Calculated properties

hexagonal close-packed titanium, biaxially strained by +3% in the (0001) plane
functional: GGA-PBEsol
lattice constant a: 2.988 angstrom
c-axis length: 4.479 angstrom
theoretical density: 4.590 g/cm3
mean nearest-neighbour distance: 2.827 angstrom
min. Ti–1NN distance: 2.827 angstrom
maximum distance from Ti to its first-shell neighbors: 2.988 angstrom
lab value: unstrained Ti (P63/mmc): a = 2.95, c = 4.683 Å (293 K), density = 4.5 g/cm³ (298 K)

indium(I) iodide (InI) [Cmcm]
functional: GGA-PBEsol
lattice constant a: 4.744 angstrom
cell parameter along the b axis: 12.46 angstrom
c-axis length: 4.689 angstrom
theoretical density: 5.792 g/cm3
mean nearest-neighbour distance: 3.206 angstrom
min. I–1NN distance: 3.206 angstrom
lab value: a = 4.75, b = 12.76, c = 4.91 Å (diffraction, on the paper's own axes), density = 5310 kg/m³

beta1-AlCu$_{3}$ [Fm-3m], at 5 GPa
functional: r²SCAN
lattice constant a: 5.722 angstrom
theoretical density: 7.714 g/cm3
mean nearest-neighbour distance: 2.478 angstrom
min. Al–1NN distance: 2.478 angstrom
maximum distance from Al to its first-shell neighbors: 2.478 angstrom
volumetric strain: -3.033 %
lab value: AlCu3 (Fe3Al type (D0_3), Fm-3m) at ambient pressure: a = 5.832 Å

LiMg$_{7}$ [P-6m2]
functional: GGA-PBEsol
remark: doubtful: the k-mesh, or the interpolation on it, may be too coarse
lattice constant a: 6.345 angstrom
c-axis length: 5.047 angstrom

Al$_{2}$PSb [P-4m2], at 4 GPa
functional: GGA-PBEsol
lattice constant a: 4.036 angstrom
c-axis length: 5.718 angstrom
theoretical density: 3.685 g/cm3
mean nearest-neighbour distance: 2.428 angstrom
min. Al–1NN distance: 2.379 angstrom
maximum distance from Al to its first-shell neighbors: 2.575 angstrom

zinc germanium nitride (ZnGeN$_{2}$) [R-3m], biaxially strained by +0.5% in the (0001) plane
functional: GGA-PBEsol
lattice constant a: 2.969 angstrom
c-axis length: 15.02 angstrom
theoretical density: 7.212 g/cm3
mean nearest-neighbour distance: 2.082 angstrom
min. Ge–1NN distance: 2.038 angstrom
maximum distance from Ge to its first-shell neighbors: 2.038 angstrom

Nb3Sb [Pm-3n]
functional: GGA-PBEsol
lattice constant a: 5.235 angstrom
theoretical density: 9.272 g/cm3
mean nearest-neighbour distance: 2.695 angstrom
lab value: a = 5.264 Å (diffraction), density = 8.83 g/cm³ (β-W)

ScAlN2 [R3m], +0.5% uniaxial strain along [1-100]
functional: GGA-PBEsol
lattice constant a: 3.260 angstrom
c-axis length: 16.17 angstrom
theoretical density: 3.359 g/cm3
mean nearest-neighbour distance: 1.948 angstrom
min. Al–1NN distance: 1.896 angstrom
maximum distance from Al to its first-shell neighbors: 1.974 angstrom

H$_{4}$Na$_{2}$Pt [I4/mmm]
functional: GGA-PBEsol
lattice constant a: 5.192 angstrom
c-axis length: 6.643 angstrom
theoretical density: 4.545 g/cm3
mean nearest-neighbour distance: 1.887 angstrom
min. Na–1NN distance: 2.482 angstrom
maximum distance from Na to its first-shell neighbors: 2.482 angstrom
lab value: a = 5.27, c = 6.8 Å (diffraction)

ruthenium dioxide (RuO$_{2}$) [P4$_{2}$/mnm], biaxially strained by -3% in the (001) plane
functional: GGA-PBEsol
lattice constant a: 4.332 angstrom
c-axis length: 3.160 angstrom
theoretical density: 7.452 g/cm3
mean nearest-neighbour distance: 1.895 angstrom
min. O–1NN distance: 1.895 angstrom
maximum distance from O to its first-shell neighbors: 1.965 angstrom
lab value: unstrained RuO2 (P42/mnm): a = 4.5, c = 3.107 Å; unstrained RuO2 (rutile, P42/mnm): density = 6.97 g/cm³

BeS$_{2}$Zn [P3m1]
functional: GGA-PBEsol
lattice constant a: 3.596 angstrom
c-axis length: 5.959 angstrom
theoretical density: 3.446 g/cm3
mean nearest-neighbour distance: 2.156 angstrom

rocksalt strontium selenide [Fm-3m]
functional: GGA-PBEsol
lattice constant a: 6.196 angstrom
theoretical density: 4.653 g/cm3
mean nearest-neighbour distance: 3.098 angstrom
mean bond length at the Sr site for 6-fold coordination: 3.098 angstrom
lab value: a = 6.246 Å (rock salt), density = 4.54 g/cm³

hcp zirconium
functional: GGA-PBEsol
lattice constant a: 3.185 angstrom
c-axis length: 5.119 angstrom
theoretical density: 6.738 g/cm3
mean nearest-neighbour distance: 3.152 angstrom
lab value: a = 3.231 Å (α, hP2), density = 6490 kg/m³, or 6.49 g/cm³ (343 K)

Ga$_{2}$Y [P6/mmm], biaxially strained by -1.5% in the (11-20) plane
functional: GGA-PBEsol
lattice constant a: 4.122 angstrom
c-axis length: 3.985 angstrom
theoretical density: 6.392 g/cm3
mean nearest-neighbour distance: 2.617 angstrom
min. Ga–1NN distance: 2.383 angstrom
maximum distance from Ga to its first-shell neighbors: 2.400 angstrom
lab value: unstrained Ga2Y (P6/mmm): a = 4.217, c = 4.111 Å (diffraction)

A7 antimony, uniaxial strain ε = +1% along [1-100]
functional: GGA-PBEsol
lattice constant a: 4.348 angstrom
c-axis length: 11.03 angstrom
theoretical density: 6.766 g/cm3
mean nearest-neighbour distance: 2.923 angstrom
min. Sb–1NN distance: 2.923 angstrom
maximum distance from Sb to its first-shell neighbors: 3.304 angstrom
lab value: unstrained Sb (arsenic structure, R-3m): a = 4.31, c = 11.279 Å (299 K, X-ray diffraction); unstrained Sb (α, R-3m): density = 6697 kg/m³ (298 K)

zincblende mercury selenide [F-43m]
functional: GGA-PBEsol
lattice constant a: 6.146 angstrom
theoretical density: 7.999 g/cm3
mean nearest-neighbour distance: 2.661 angstrom
mean bond length at the Hg site for 4-fold coordination: 2.661 angstrom
lab value: a = 6.08 Å, density = 8.21 g/cm³ (cubic, 298 K)

rhombohedral Al4C3 [R-3m], at 8 GPa
functional: GGA-PBEsol
lattice constant a: 3.291 angstrom
c-axis length: 24.60 angstrom
theoretical density: 3.108 g/cm3
mean nearest-neighbour distance: 1.938 angstrom
min. C–1NN distance: 1.893 angstrom
maximum distance from C to its first-shell neighbors: 2.137 angstrom
lab value: Al4C3 (R-3m) at ambient pressure: a = 3.338, c = 25.002 Å (powder X-ray diffraction); Al4C3 (hexagonal, R-3m) at ambient pressure: density = 2.99 g/cm³

brucite H$_{2}$MgO$_{2}$
functional: PBE+D3(BJ)
lattice constant a: 3.153 angstrom
c-axis length: 4.584 angstrom
theoretical density: 2.454 g/cm3
mean nearest-neighbour distance: 1.191 angstrom
min. O–1NN distance: 0.965 angstrom
maximum distance from O to its first-shell neighbors: 0.965 angstrom
lab value: a = 3.15, c = 4.77 Å (diffraction), density = 2.39 g/cm³ (brucite, given as specific gravity)

platinum(II) sulfide (PtS) [P4$_{2}$/mmc], biaxially strained by -2% in the (001) plane
functional: GGA-PBEsol
lattice constant a: 3.400 angstrom
c-axis length: 6.175 angstrom
theoretical density: 10.57 g/cm3
mean nearest-neighbour distance: 2.296 angstrom
min. Pt–1NN distance: 2.296 angstrom
maximum distance from Pt to its first-shell neighbors: 2.296 angstrom
lab value: unstrained PtS (cooperite, tetragonal, P42/mmc): a = 3.47, c = 6.11 Å; unstrained PtS (tetragonal, P42/mmc): density = 10.25 g/cm³ (298 K)

zinc aluminate spinel [Fd-3m]
functional: GGA-PBEsol
lattice constant a: 8.098 angstrom
theoretical density: 4.587 g/cm3
mean nearest-neighbour distance: 1.922 angstrom
lab value: a = 8.086 Å (spinel, X-ray diffraction), density = 4.55 g/cm³ (gahnite, given as specific gravity)

D022 titanium trialuminide
functional: GGA-PBEsol
lattice constant a: 3.815 angstrom
c-axis length: 8.543 angstrom
theoretical density: 3.441 g/cm3
mean nearest-neighbour distance: 2.697 angstrom
lab value: a = 3.849 Å (tetragonal), density = 3.4 g/cm³

magnesium germanium nitride (MgGeN$_{2}$) [R3m]
functional: GGA-PBEsol
lattice constant a: 3.200 angstrom
c-axis length: 16.20 angstrom
theoretical density: 4.334 g/cm3
mean nearest-neighbour distance: 1.876 angstrom
lab value: MgGeN2 (Pna21): density = 4.41 g/cm³ (X-ray density, X-ray powder diffraction)

C15 LuNi$_{2}$
functional: GGA-PBEsol
lattice constant a: 6.971 angstrom
theoretical density: 11.47 g/cm3
mean nearest-neighbour distance: 2.606 angstrom
lab value: a = 7.083 Å (diffraction)

HfSiSe [P4/nmm]
functional: GGA-PBEsol
lattice constant a: 3.572 angstrom
c-axis length: 8.271 angstrom
theoretical density: 8.985 g/cm3
mean nearest-neighbour distance: 2.659 angstrom
lab value: a = 3.63, c = 8.32 Å, density = 8.65 g/cm³ (tetragonal, X-ray density)